DFT results

We ran r2SCAN+rVV10 on Sc5Te4Se4 (space group P-1) and found that its γ (most stable face and termination) is 0.13 J/m^2 and its work function ϕ of the energetically favoured termination of the easiest-to-form crystal face is 6.46 eV. We ran r²SCAN on Ag5Nb8O24 (space group P222) and found that its mean atomic volume is 13 Å3/atom. When LaZrGe2 (space group P21/m) is calculated with r2SCAN+rVV10, the bulk modulus B is 93 GPa. When the (112) surface of DyPaO4 (space group P42/mmc) is calculated with r²SCAN, the surface energy is 1.0 J/m^2. We ran r2SCAN+rVV10 on Ti4ON (space group I41md) and found that its mean atomic volume is 12 Å3/atom. When La10Cu7O22 (space group Cmmm) is calculated with r2SCAN+U+rVV10, the shear modulus is 64 GPa and the Young modulus is 168 GPa. When Ag3TaTe4 (space group P-43m) is calculated with r²SCAN, the mean atomic volume is 34 Å3/atom. When Bi23MoAs8Te24 (space group Cm) is calculated with r2SCAN+rVV10, the total magnetic moment per atom is 0.0 Bohr magnetons per atom. When GaAl2BC3 (space group P63/mmc) is calculated with HSE06, the calculated Eg (direct) is 3.22 eV. We ran r2SCAN+rVV10 on the (110) surface of AgCuGaBS4 (space group I-4) and found that its surface energy is 0.6 J/m^2. We ran r²SCAN on GeO2 (space group Cm) and found that its mean atomic volume is 10 Å3/atom. In the lab, GeO2 (P42/mnm) shows a volume of 9.26 Å³/atom (diffraction). When NiPd3Hg4 (space group P4/mmm) is calculated with r²SCAN, the bulk modulus B is 132 GPa. We ran r²SCAN on LiIrPd3Zn3 (space group Cmme) and found that its E_form is -0.5 eV/atom. When Ca3CoHfO6 (space group C2/c) is calculated with r2SCAN+U+rVV10, the E_form is -3.0 eV/atom. We ran r²SCAN on the (112) surface plane of Ca5Pt3 (space group I4/mcm) and found that its surface energy is 0.7 J/m^2. When the (212) surface of Li13Zn11N12 (space group P1) is calculated with r²SCAN, the surface energy is 0.9 J/m^2. We ran r²SCAN on (NH4)3RbSn4Cl12 (space group P1) and found that its total magnetic moment per atom is 0.0 Bohr magnetons per atom. When Al23Ge6MoO48 (space group Pm) is calculated with r²SCAN (remark: the magnetic order is undecided), the total magnetic moment per atom is 0.0 Bohr magnetons per atom. We ran r²SCAN on Mg3BeAl4Si4C9 (space group Cmcm) and found that its Eb (hydrogenic donor) is 12.3 meV, its aB* of a hydrogen-like donor is 28.1 angstrom and its total (electronic + ionic) dielectric constant ε0 for screening of a point charge is 21.1. When the (10-1) surface plane of Mn5Sc3Ti4O16 (space group Pm) is calculated with r²SCAN (remark: may be polar), the surface energy is 1.1 J/m^2. We ran r²SCAN on Fe5Pt3 (space group Cmmm) and found that its mean atomic volume is 14 Å3/atom. When the (001) surface plane of HoGa2 (space group Imma) is calculated with r²SCAN, the work function Φ is 2.9 eV. When hP6-WB2 is calculated with r²SCAN, the bulk modulus B is 323 GPa. When SrIn2S4 (space group Fddd) is calculated with the study of doping limits (r2SCAN, against HSE06's band edges), the Fermi-level limit for hole doping, measured upward from the top of the valence band is 0.46 eV.